crystal & space group & functional & result & expt. \\
\hline
tetragonal SrZrO3 & I4/mcm, #140 & DD-r²SCANH & computed band gap 6.03 eV & - \\
alpha-TiCl3 & - & rev-vdW-DF2 & average volume per atom 22.4 A^3/atom & volume 24.04 Å³/atom (diffraction) \\